Simulation summary

In2SeS [R3m], +1.12% shear strain between [1-100] and [0001] | LDA (remark: without LO-TO splitting) | maximum zone-center phonon frequency (no LO-TO splitting) 271 cm⁻¹
In3TeSeS [Cm], +2% biaxial strain in the (100) plane | PBE+D3(BJ) | conduction-band effective mass 0.11 m_e
tetragonal Ca2BiTaO6 [P4/mmm] | PBE | V/N 15.3 Å^3/atom
orthorhombic Li2HOI [Pnma] | PBEsol | lowest q = 0 optical phonon frequency ν_opt (minus sign if imaginary) 25.94 cm⁻¹ | direction-averaged optical dielectric constant 2.879 | long-wavelength refractive index n∞ averaged over polarisation directions 1.697
TiSnSi2O8 [P3], at 3 GPa | PBEsol | V/N 17.4 Å^3/atom
rock-salt SrSe [Fm-3m], +1% biaxial strain in the (001) plane | PBEsol | ε(0) 11.8 [lab value: unstrained SrSe (Fm-3m): static permittivity = 8.5]
cubic Mg2Ge [Fm-3m], lattice parameters set to Mg2Sn values | PBE+D3 | incompressibility 21 GPa [lab value: unstrained Mg2Ge (Fm-3m): bulk modulus = 54.6 GPa (single crystal, from measured single-crystal elastic constants)]
trigonal Sc2InGaO6 [P-3m1], -1.6% (0001) biaxial strain | PBEsol | V/N 11.8 Å^3/atom
Ni4N [Pm-3m], +0.5% biaxial strain in the (110) plane | MACE-MPA-0 (machine-learned potential) | E_strain 0.472 meV atom⁻¹ | avg. in-plane stress (+ = tension) 1.511 GPa
monoclinic MnVS3 [C2/m] | rev-vdW-DF2 | theoretical density 3.551 g cm⁻³ | average nearest-neighbor distance ⟨dNN⟩ 2.234 Å | unit-cell parameter a 6.091 Å | unit-cell edge length b 10.65 Å | c lattice constant 6.143 Å | angle β between the conventional lattice vectors a and c 108.5 deg
wurtzite ZnS [P6_3mc], uniaxially strained by -3% along [11-20], zero transverse strain | Stillinger-Weber (force field) | E_strain 8.302 meV atom⁻¹ | axial stress under uniaxial loading (tensile positive) -5.337 GPa
monoclinic Al4AsSb2P [Pm] | PBEsol+D3(BJ) | directionally averaged hole effective mass (harmonic mean) 0.208 m_e